With HSEsol, we obtain for β-Cs$_{2}$SO$_{4}$ a theoretical bandgap energy of 7.07 eV.
Calculations on rock-salt KBr with DFT (PBE) yield a theoretical bandgap energy of 4.31 eV. Measurements on KBr (Fm-3m) find a band gap of 7.5 eV (NaCl structure, approximate value).
Calculations on spinel Co$_{3}$S$_{4}$ with B3LYP yield a theoretical bandgap energy of 2.10 eV.
Calculations on orthorhombic IrSe$_{2}$ (space group Pnma) (geometry: r2SCAN) with HSE06 hybrid DFT yield a theoretical bandgap energy of 0.67 eV. Experimentally, IrSe2 (Pnma) has an optical gap of 1.0 eV (298 K, approximate).
Calculations on CdCr$_{2}$S$_{4}$ thiospinel (geometry: r2SCAN) with HSE06 hybrid DFT yield a theoretical bandgap energy of 1.99 eV. In experiments on it, the optical gap is 1.57 eV (optical absorption edge at room temperature).
With B3LYP, we obtain for 1T-ZrSe$_{2}$ (space group P-3m1) (remark: it relaxed far from the starting structure) a theoretical bandgap energy of 1.79 eV. Measurements on it find a band gap of 1.1 eV (1T).
With r2SCAN0, we obtain for orthorhombic I (space group Cmce) a theoretical bandgap energy of 2.89 eV. Experimentally, it has a band gap of 1.3 eV.
With G0W0@PBE, we obtain for rock-salt NaF (space group Fm-3m) (geometry: r2SCAN) a theoretical bandgap energy of 11.37 eV. As measured, it has a band gap of 11.5 eV.
With RPBE, we obtain for ferroelectric LiNbO3 (space group R3c) a theoretical bandgap energy of 3.58 eV. As measured, it has a band gap of 4.2 eV (trigonal, single crystal).
Calculations on spinel CdCr2O4 (space group Fd-3m) with DFT (PBEsol) yield a theoretical bandgap energy of 1.15 eV.
Calculations on rock-salt RbI (r2SCAN+rVV10 optimized structure) with LAK yield a theoretical bandgap energy of 4.39 eV. Experimentally, RbI (Fm-3m) has a band gap of 6.1 eV (rocksalt).
With r2SCANh, we obtain for zinc-blende BP (space group F-43m) a theoretical bandgap energy of 1.92 eV. Measurements on it find a band gap of 2.0 eV (298 K).
Calculations on orthorhombic MgTe$_{2}$O$_{5}$ (space group Pbcn) with r2SCAN+D3 yield a theoretical bandgap energy of 2.72 eV.
With revPBE+D3, we obtain for 3C-SiC (space group F-43m) a theoretical bandgap energy of 1.35 eV. When it is measured, the band gap is 2.4 eV (cubic 3C zincblende).
Calculations on Tl4CdI6 (space group P4/mnc) with RPBE (remark: it relaxed far from the starting structure) yield a theoretical bandgap energy of 2.59 eV. In the lab, it shows a band gap of 2.8 eV (direct).
With G0W0@HSE06, we obtain for triclinic K$_{2}$Au$_{2}$SnS$_{4}$ (space group P-1) (r2SCAN+rVV10 optimized structure) a theoretical bandgap energy of 3.45 eV. Experiment gives it a band gap of 2.75 eV (triclinic).
With DFT (PBE), we obtain for beta-MgMoO$_{4}$ a theoretical bandgap energy of 3.70 eV. Experimentally, it has a band gap of 4.97 eV (single crystal, optical absorption edge).
With TASK, we obtain for trigonal CoBr$_{2}$ (space group P-3m1) (at the r2SCAN+U+rVV10 geometry) a theoretical bandgap energy of 1.21 eV. When CoBr2 (P-3m1) is measured, the band gap is 3.0 eV (film, 1 layer, scanning tunnelling spectroscopy).
With HSE06+D3, we obtain for orthorhombic Sr$_{4}$V$_{2}$O$_{4}$(Se$_{2}$O$_{5}$)(SeO$_{3}$)$_{4}$ (space group Fdd2) a theoretical bandgap energy of 4.19 eV. Experimentally, it has a band gap of 2.66 eV (powder, UV-vis diffuse reflectance).
Calculations on monoclinic CaAlSiN$_{3}$ (space group Cc) with DFT (PBEsol) yield a theoretical bandgap energy of 3.31 eV. In the lab, CaAlSiN3 (Cmc21) shows an optical gap of 5.3 eV (powder, absorption edge, approximate, diffuse reflection).
Calculations on rhombohedral CrBr$_{3}$ (space group R-3) with SCAN yield a theoretical bandgap energy of 2.49 eV. As measured, it has an optical gap of 1.68 eV (4.2 K, optical absorption).
Calculations on fersmite (CaNb$_{2}$O$_{6}$) (geometry: r2SCAN) with evGW0 yield a theoretical bandgap energy of 6.10 eV.
With G0W0@r2SCAN with spin-orbit coupling, we obtain for orthorhombic VOCl (space group Pmmn) (at the r2SCAN+U+rVV10 geometry) a theoretical bandgap energy of 2.18 eV. As measured, it has a band gap of 2.0 eV (orthorhombic layered oxyhalide (FeOCl type), optical absorption).
With HSE06+D3, we obtain for monazite CePO$_{4}$ a theoretical bandgap energy of 4.61 eV.
Calculations on tetragonal InAlP$_{2}$ (space group I-42d) (geometry: r2SCAN) with DD-RSH-CAM with spin-orbit coupling yield a theoretical bandgap energy of 2.45 eV. Experimentally, In0.5Al0.5P (zincblende random alloy, F-43m) has a smallest direct gap of 2.6 eV (film, low-temperature optical absorption).
With MS2, we obtain for antifluorite K$_{2}$Te a theoretical bandgap energy of 2.63 eV.
Calculations on NaInSe2 (space group R-3m) (on the r2SCAN structure) with DD-RSH-CAM with spin-orbit coupling yield a theoretical bandgap energy of 2.23 eV.
Calculations on tetragonal Tl$_{2}$CdSnSe$_{4}$ (space group I-42m) with r2SCAN meta-GGA yield a theoretical bandgap energy of 1.05 eV. In the lab, it shows a band gap of 1.39 eV (optical).
Calculations on Ag3PO4 (space group P-43n) (on the r2SCAN structure) with mTASK yield a theoretical bandgap energy of 1.51 eV.
With HSEsol, we obtain for Ba2TbNbO6 (space group I4/m) (remark: 4f levels left out) a theoretical bandgap energy of 4.65 eV.
Calculations on tetragonal Nd$_{10}$OSe$_{14}$ (space group I4$_{1}$/acd) with PBE+D3 (remark: 4f levels left out) yield a theoretical bandgap energy of 1.38 eV.
Calculations on orthorhombic BaLa$_{2}$In$_{2}$Se$_{7}$ (space group Pbam) (r2SCAN+rVV10 optimized structure) with LC-ωPBE yield a theoretical bandgap energy of 5.92 eV.